Task: estimate the r²SCAN result for monoclinic Hf2TiVO8 (P2, No. 3).
Answer: largest single-site spin moment (m_max) 0.967 μ_B

Q: What does GGA-PBEsol give for rhombohedral GaAlO3 (R32, No. 155) (remark: doubtful: it includes the strain energy of another functional's geometry)?
A: The formation energy from the elements is -2.5 eV per atom.

Q: What does HSE06@PBE give for cubic ordered LiBr0.5Cl0.5 (Fd-3m, No. 227)?
A: The calculated band-gap energy is 6.4 eV.

Q: What does PW91 give for Te2TiO6 (P21/c)?
A: The calculated band-gap energy is 2.7 eV.

Task: estimate the GGA-PBEsol result for pyrargyrite (silver orthothioantimonite) (-2.4% biaxial strain parallel to (0001)).
Answer: electron effective mass 0.42 m_0

Q: What does PBE+D3 give for luzonite-type In0.75Ga0.25As (P-43m, No. 215)?
A: The formation energy from the elements is -0.3 eV per atom.

Q: What does GGA-PBE give for trigonal AuBiTe2 (P3m1, No. 156)?
A: The formation energy from the elements is 0.0 eV per atom.

Q: What does GGA-PBE give for fcc aluminium?
A: The B_0 is 79 GPa.
When it is measured, the bulk modulus is 70 GPa.

Q: What does GGA-PBEsol give for CuO (Fm-3m)?
A: The calculated density is 7.263 g/cm³, the nearest-neighbor distance averaged over all atoms is 2.087 angstrom, the unit-cell parameter a is 4.174 angstrom and the mean Cu-site bond distance (CN = 6) is 2.087 angstrom.
As measured, CuO (tenorite, C2/c) has a density of 6.5 g/cm³.

Task: estimate the GGA-PBE result for Ga5P2Bi3 (Imm2) (-1.5% biaxial strain in the (100) plane).
Answer: unit-cell parameter a 4.306 angstrom, lattice constant b 21.32 angstrom, lattice constant c 5.936 angstrom, calculated density 6.324 g/cm³, nearest-neighbor distance averaged over all atoms 2.517 angstrom and d_min(Bi–first shell) 2.711 angstrom

Task: estimate the SevenNet-l3i5 (machine-learned potential) result for Ga5AlN5P (Cm).
Answer: formation energy from the elements -0.4 eV per atom

Q: What does GW (G0W0@LDA) give for cubic barium metatitanate (Pm-3m, No. 221) (+0.75% biaxial strain parallel to (001))?
A: The calculated minimum vertical band gap is 3.225 eV.
Experimentally, unstrained BaTiO3 (Pm-3m) has a band gap of 3.41 eV (thermal gap from high-temperature equilibrium conductivity (above 600 C), conductivity minimum vs PO2).

Q: What does r²SCAN give for tetragonal Lu2FeGa8 (P4/mmm, No. 123)?
A: The formation energy from the elements is -0.4 eV per atom.

Task: estimate the LDA result for trigonal ordered ReS1.5Se0.5 (P3m1, No. 156) (lattice parameters set to W2S3Se values).
Answer: mean density of states in a window of roughly ±0.2 eV centred on E_F 0.796 states/eV per atom and largest single-site spin moment (m_max) 0.002 μ_B

Task: estimate the PBE+U result for CdFe2O4 (I41/amd).
Answer: largest single-site spin moment (m_max) 4.290 μ_B

Q: What does GGA-PBE give for triclinic InGaAl2Sb4 (P1, No. 1) (ordered, space group P1, 58% unlike pairs)?
A: The formation energy from the elements is -0.1 eV per atom.

Q: What does revPBE give for TaNb (P4/nmm) (-3% biaxial strain in the (001) plane)?
A: The calculated band-gap energy is 0.0 eV.

Task: estimate the LAK result for monoclinic Co2Ru2GeSi3 (Pm, No. 6).
Answer: mean density of states in a window of roughly ±0.2 eV centred on E_F 0.406 states/eV per atom, spin polarisation near the Fermi level -56.27 % and largest single-site spin moment (m_max) 1.080 μ_B

Task: estimate the r²SCAN result for Nb2TiWO8 (Cm) (-0.75% uniaxial strain along [001]).
Answer: calculated band-gap energy 0.0 eV

Task: estimate the GGA-PBEsol result for trigonal EuMg2Bi2 (P-3m1, No. 164) (+1.6% biaxial strain parallel to (0001)).
Answer: lattice strain Δd/d_0 of the (0001) planes -1.258 %

Task: estimate the r²SCAN result for trigonal Cu2OSe (P3m1, No. 156).
Answer: mean density of states in a window of roughly ±0.4 eV centred on E_F 0.413 states/eV per atom

Task: estimate the GGA-PBEsol result for willemite-II trisilicon tetranitride (I-43d, No. 220) (-1.2% biaxial strain parallel to (111)).
Answer: cell volume per atom 9 Å3/atom
As measured, unstrained Si3N4 (P63/m) has a volume of 10.39 Å³/atom (200 K, diffraction).

Q: What does GGA-PBE give for trigonal BeCdZnTe3 (P3m1, No. 156)?
A: The cell volume per atom is 29 Å3/atom.

Q: What does GGA-PBEsol give for monoclinic TiNb2N3 (C2/m, No. 12) (+0.5% biaxial strain parallel to (001))?
A: The unit-cell parameter a is 10.24 angstrom, the lattice constant b is 3.055 angstrom, the lattice constant c is 8.646 angstrom, the calculated density is 7.505 g/cm³, the nearest-neighbor distance averaged over all atoms is 2.132 angstrom and the d_min(Ti–first shell) is 2.104 angstrom.